Calculated properties

We ran MACE-MPA-0 (machine-learned potential) on Pb2ScLiO6 (R3) (ε_[11-20] = +0.8%, uniaxial) and found that its volume is 13.2 Å^3/atom. We ran MACE-MPA-0 (machine-learned potential) on TiVWN3 (P-6) and found that its B0 is 376 GPa. When ZnNi2V (P4/mmm) is calculated with DFT-PBEsol, the lowest q = 0 optical phonon frequency ν_opt (minus sign if imaginary) is 152.1 cm^-1, the phonon-limited in-plane resistivity ρab at 300 K is 13.78 μΩ cm, the phonon-limited electrical resistivity ρc at 300 K is 9.796 μΩ cm, the electron-phonon coupling constant λ is 0.269 and the electronic mean free path ℓ at 300 K is 8.790 nm. We ran PBEsol+DMFT on Hf2Nb2Al3 (P6/mmm) and found that its long-time d-shell moment in the paramagnet (maximum over sites) is 0.174 μ_B, its largest instantaneous d-shell magnetic moment is 1.755 μ_B and its mass enhancement factor is 1.098. When SnHgCu2Se2Te2 (Fmm2) is calculated with DFT (r2SCAN), the volume is 27.4 Å^3/atom. When Ga3Al3Ni2Ru4 (I4/mmm) is calculated with DFT-PBEsol, the theoretical density is 8.762 g cm⁻³, the average nearest-neighbour interatomic distance is 2.538 Å, the length of lattice vector a is 4.215 Å, the c is 17.32 Å, the average distance between Al and its 14 nearest neighbours is 2.724 Å and the average distance between Ga and its 14 nearest neighbours is 2.724 Å. We ran hybrid DFT (HSE06) on Tl2KRbBr3Cl (Pm) and found that its average distance between Cl and its 6 nearest neighbours is 3.316 Å and its average distance between Br and its 6 nearest neighbours is 3.384 Å. We ran MACE-MPA-0 (machine-learned potential) on ordered Ta0.2Nb0.8N (Amm2) and found that its B0 is 406 GPa. In the lab, BeO (P42/mnm) at ambient pressure shows a volume of 6.97 Å³/atom (diffraction). We ran PET-OMat-S (machine-learned potential) on β-beryllia (at a pressure of 2.5 GPa) and found that its volume is 7.2 Å^3/atom. When Al4PtIr (C2/m) is calculated with MS0, the volume is 14.2 Å^3/atom. When W2NbB6 (R-3m) is calculated with hybrid DFT (HSE06), the B0 is 325 GPa. When CdBiP (I212121) is calculated with PET-OMAD-S (machine-learned potential), the isotropic shear modulus μ (Hill approximation) is 17.56 GPa, the VRH Young's modulus is 45.55 GPa, the Poisson's ratio (Voigt–Reuss–Hill average) is 0.297, the longitudinal sound speed in the polycrystalline material is 2.863 km s⁻¹, the transverse sound velocity vt of the polycrystalline aggregate is 1.538 km s⁻¹ and the Debye temperature from elastic constants is 172.0 K. When AlIn3As2Sb2 (Cmm2) (ε_[010] = -0.5%, uniaxial) is calculated with DFT (r2SCAN), the computed band gap is 0.31 eV. When ZnHgCd2SeS3 (Pmm2) is calculated with GLLB-SC, the hole conductivity effective mass (directional harmonic mean) is 0.284 m_0. In the lab, BN (hexagonal (layered), P63/mmc) shows a smallest direct gap of 6.42 eV (film, 300 K, photocurrent excitation spectroscopy). When w-BN (P63mc) (+1.12% shear strain between [1-100] and [11-20]) is calculated with hybrid DFT (HSE06), the computed lowest direct bandgap is 9.994 eV, the elastic strain energy is 0.979 meV/atom and the shear component of the stress tensor is 4.802 GPa. When CdBeGe2Sb4 (I-4) is calculated with DFT (r2SCAN), the computed lowest direct bandgap is 0.256 eV.